Computed values

Sc5FeSe6 (space group P-31m, No. 162) was studied in PBEsol (remark: not the ground state), where its mean atomic volume equals 19.3 Å³ per atom.
CsRbHOCl (space group P1, No. 1) was studied in r2SCAN, where its mean atomic volume equals 27.4 Å³ per atom.
HfSi2 (space group P6_422, No. 181) was studied in r2SCAN, where its mean atomic volume equals 16.0 Å³ per atom. Experimentally, HfSi2 (Cmcm) has a volume of 16.23 Å³/atom (diffraction).
TiSiC2 (space group P3m1, No. 156) (-1% axial strain in the [0001] direction) was studied in PET-MAD-S 1.6 (machine-learned potential), where its mean atomic volume equals 11.7 Å³ per atom.
Within r²SCAN+D4, Zn2SiO4-III (space group Pnma, No. 62) is found to have a mean atomic volume of 12.2 Å³ per atom. Experiment gives Zn2SiO4 (R-3) a volume of 12.52 Å³/atom (diffraction).
YMn2Sn2 (space group I4/mmm, No. 139) was studied in PBEsol (remark: not the ground state), where its mean atomic volume equals 19.8 Å³ per atom.
YAlF6 (space group Fm-3m) (-1.5% biaxial strain in the (001) plane) was studied in mBEEF, where its mean atomic volume equals 15.3 Å³ per atom.
Ti2SSe3 (space group Pm, No. 6) was studied in rVV10, where its mean atomic volume equals 21.8 Å³ per atom.